DFT results

Calculations on trigonal HgGe3Si4As2 (space group P-3m1) with r2SCAN+rVV10 yield an average volume per atom of 23.2 Å3/atom.
Calculations on BeNiO2 (space group P42/mmc) (temperature: 300, grain: 20) with Boltzmann equation in r2SCAN yield a lattice thermal conductivity (κxx + κyy + κzz)/3 at 300 K (r2SCAN, BTE) of 134.65 W/(m K), a lowest principal lattice thermal conductivity at 300 K from the phonon Boltzmann equation with r2SCAN force constants of 91.14 W/(m K), a lattice thermal conductivity anisotropy ratio κ_max/κ_min at 300 K (BTE, r2SCAN) of 1.72, a mean fractional phonon linewidth at T = 300 K from r²SCAN Boltzmann transport calculations of 0.22 %, an off-diagonal fraction κOD/κL at 300 K (BTE, r2SCAN) of 0.16 % and an isotropically averaged lattice contribution to the thermal conductivity for a crystallite size of 20 nm at 300 K (DFT, r2SCAN) of 24.2 W/(m K).
Calculations on monoclinic Na3LiMg4Al2(PO4)6 (space group Cc) with r2SCAN yield a heat of formation of -2.72 eV atom⁻¹.
With r2SCAN, we obtain for tetragonal ordered ZnSe0.5S0.5 (space group P-4m2) (temperature: 300) a lattice contribution to the thermal conductivity at 300 K, maximized over direction (Boltzmann equation, r2SCAN functional) of 19.03 W/(m K), a Tr(κL)/3 of the isotopically pure material at 300 K (BTE, r2SCAN functional) of 19.30 W/(m K), a four-phonon scattering fraction for heat-carrying modes at 300 K from the Boltzmann transport equation with r2SCAN of 13.7 %, a phonon mean free path at which the normalized cumulative κL reaches 0.5 (BTE with r2SCAN, T = 300 K) of 270.4 nm, a BTE-calculated LTC along the a axis at 300 K using r2SCAN of 19.03 W/(m K) and a κL along b at 300 K (r2SCAN, phonon BTE) of 19.03 W/(m K).
Calculations on B1 RbH with r2SCAN with independent particles and HSE06's gap yield a reciprocal dispersive power of 16.2, a polarization anisotropy of the absorption onset of 0.00 eV, an electronic contribution to the relative permittivity at the independent-particle level of 2.57, a theoretical maximum solar cell efficiency for a film 500 nm thick of 0.1 % and an α at λ = 589 nm of 0.00 per μm.
Calculations on a (110)-oriented surface of spinel CdAl2O4 with r2SCAN yield a γ_surf of 1.62 J/m2.
With PBEsol, we obtain for trigonal Li5MgHf18N24 (space group P-3m1) a shear elastic modulus of 189 GPa and a Young's modulus E of 456 GPa.
Calculations on β-Ga2Se3 (space group Cc) with phonons at Γ and the response to a field (r2SCAN) yield an AMSET input static dielectric constant ε0 of 10.5 and an effective polar-mode energy Epo of 25 meV.
Calculations on tetragonal CrNbO4 (space group P-42_1m) with r2SCAN+U yield a D_calc of 5.31 g/cm³ and an energy above the convex hull of competing phases of -16 meV/atom.
Calculations on WNiB (space group P-62m) with r2SCAN yield a bulk modulus B of 333 GPa.
When SrTiO3 (I4/mcm) is measured, the volume is 11.84 Å³/atom (diffraction). Calculations on tetragonal SrTiO3 with r2SCAN yield an average volume per atom of 11.9 Å3/atom.
With r2SCAN, we obtain for hexagonal Pr4Zn3Si5 (space group P-6m2) a D_calc of 5.84 g/cm³ and a D(EF) of 0.343 per eV per atom.